CdZnTe2 (space group I-42d); DFT-HSE06; calculated smallest direct band-gap energy E$_g$,dir 1.81 eV; calculated band gap in the presence of spin-orbit coupling 1.51 eV
Cu$_2$Hg$_3$S$_4$ (space group Pbcn); DFT-HSE06; calculated smallest direct band-gap energy E$_g$,dir 1.19 eV; calculated band gap in the presence of spin-orbit coupling 1.20 eV
Ba$_2$Ru$_7$O$_{18}$ (space group P$\bar{1}$); r2SCAN+U; calculated smallest direct band-gap energy E$_g$,dir 0.86 eV
wurtzite-derived Mg$_2$SbN$_3$ (space group Cmc2$_1$); DFT-HSE06; calculated smallest direct band-gap energy E$_g$,dir 2.70 eV
lithium nickel borate (space group C2/c); r2SCAN+U; calculated smallest direct band-gap energy E$_g$,dir 3.28 eV
GeSiS$_3$ (space group P2$_1$/c); DFT-HSE06; calculated smallest direct band-gap energy E$_g$,dir 2.90 eV
Cd2ZnTe3 (space group Imm2); DFT-HSE06; calculated smallest direct band-gap energy E$_g$,dir 1.66 eV
BiSbTe$_3$ (space group R3m); DFT-HSE06; calculated smallest direct band-gap energy E$_g$,dir 0.69 eV; calculated band gap in the presence of spin-orbit coupling 0.05 eV
RbKO (space group R-3m); vdW-DF3-opt2; calculated smallest direct band-gap energy E$_g$,dir 1.78 eV
Cu$_3$ScSe$_3$ (space group R$\bar{3}$); DFT-HSE06; calculated smallest direct band-gap energy E$_g$,dir 1.83 eV; calculated band gap in the presence of spin-orbit coupling 1.54 eV
Li2SnSiS4 (space group I-42m); HSE06+D3; calculated smallest direct band-gap energy E$_g$,dir 2.51 eV; calculated band gap in the presence of spin-orbit coupling 2.20 eV; D$_{calc}$ 3.21 g/cc; decomposition energy ΔE$_d$ (compound minus competing phases) 12 meV/atom
MgZn$_3$O$_4$ (space group I$\bar{4}$2m); DFT-HSE06; calculated smallest direct band-gap energy E$_g$,dir 3.10 eV [experiment: Mg0.25Zn0.75O (alloy, wurtzite, P63mc): band gap = 3.8 eV (film, 300 K, optical absorption)]
Mg$_2$ZnS$_3$ (space group Cc); DFT-HSE06; calculated smallest direct band-gap energy E$_g$,dir 4.07 eV; D$_{calc}$ 2.67 g/cc; decomposition energy ΔE$_d$ (compound minus competing phases) 22 meV/atom
NaCa$_4$B$_3$N$_6$ (space group Im$\bar{3}$m); DFT-HSE06; calculated smallest direct band-gap energy E$_g$,dir 3.95 eV
SrErAuSe$_3$ (space group Cmcm); DFT-HSE06 (remark: 4f levels left out); calculated smallest direct band-gap energy E$_g$,dir 2.01 eV
MgHg$_3$Se$_4$ (space group P$\bar{4}$3m); DFT-HSE06; calculated smallest direct band-gap energy E$_g$,dir 0.77 eV; calculated band gap in the presence of spin-orbit coupling 0.64 eV
scheelite-type barium molybdate (space group I4$_1$/a); DFT-HSE06; calculated smallest direct band-gap energy E$_g$,dir 5.56 eV [experiment: band gap = 4.43 eV (Urbach fit of absorption edge)]
Zn3BeSe4 (space group I-42m); DFT-r2SCAN; calculated smallest direct band-gap energy E$_g$,dir 2.46 eV
inverse spinel zinc orthostannate (space group P4$_1$22); DFT-HSE06; calculated smallest direct band-gap energy E$_g$,dir 3.26 eV; calculated band gap in the presence of spin-orbit coupling 3.26 eV
Cu$_2$SiS$_3$ (space group Cc); B3LYP; calculated smallest direct band-gap energy E$_g$,dir 2.61 eV; D$_{calc}$ 3.71 g/cc; decomposition energy ΔE$_d$ (compound minus competing phases) -18 meV/atom [experiment: band gap = 2.56 eV (powder), density = 3.63 g/cm³ (low-temperature)]
PbHfO3 (space group R-3); DFT-HSE06; calculated smallest direct band-gap energy E$_g$,dir 4.72 eV [experiment: PbHfO3 (perovskite, Pbam): band gap = 3.4 eV (optical measurement)]
Bi$_4$Te$_3$Se$_3$ (space group Cm); DFT-HSE06; calculated smallest direct band-gap energy E$_g$,dir 0.66 eV; calculated band gap in the presence of spin-orbit coupling 0.20 eV
CoIn$_{24}$Si$_{11}$S$_{36}$ (space group P1); DFT-HSE06; calculated smallest direct band-gap energy E$_g$,dir 1.34 eV
GaAl$_2$N$_3$ (space group Cm); DFT-HSE06; calculated smallest direct band-gap energy E$_g$,dir 4.71 eV; calculated band gap in the presence of spin-orbit coupling 4.71 eV; D$_{calc}$ 4.28 g/cc; decomposition energy ΔE$_d$ (compound minus competing phases) 6 meV/atom [experiment: GaAl2N3 (alloy, P63mc): band gap = 4.87 eV (film, optical transmittance and reflectance)]
Ag$_2$Al$_2$Se$_3$S (space group C2); HSE06+D3; calculated smallest direct band-gap energy E$_g$,dir 2.63 eV; calculated band gap in the presence of spin-orbit coupling 2.60 eV; D$_{calc}$ 4.91 g/cc; decomposition energy ΔE$_d$ (compound minus competing phases) 4 meV/atom
Ba5Sb2O2 (space group C2/m); DFT-r2SCAN; calculated smallest direct band-gap energy E$_g$,dir 1.39 eV
RbGe$_3$As$_3$ (space group Pnma); DFT-HSE06; calculated smallest direct band-gap energy E$_g$,dir 1.55 eV; calculated band gap in the presence of spin-orbit coupling 1.48 eV
In2GeI8 (space group C2/m); DFT-HSE06; calculated smallest direct band-gap energy E$_g$,dir 2.52 eV; calculated band gap in the presence of spin-orbit coupling 2.22 eV
Ag$_4$As$_2$O$_5$ (space group Pnna); DFT-HSE06; calculated smallest direct band-gap energy E$_g$,dir 3.44 eV; D$_{calc}$ 5.70 g/cc; decomposition energy ΔE$_d$ (compound minus competing phases) 135 meV/atom
SrLaAuS3 (space group Cmcm); DFT-HSE06; calculated smallest direct band-gap energy E$_g$,dir 2.54 eV
CaPbAl$_4$O$_8$ (space group Imm2); DFT-HSE06; calculated smallest direct band-gap energy E$_g$,dir 5.31 eV
InAlO3 (space group P63/mmc); DFT-HSE06; calculated smallest direct band-gap energy E$_g$,dir 4.44 eV; calculated band gap in the presence of spin-orbit coupling 4.11 eV; D$_{calc}$ 5.83 g/cc; decomposition energy ΔE$_d$ (compound minus competing phases) 36 meV/atom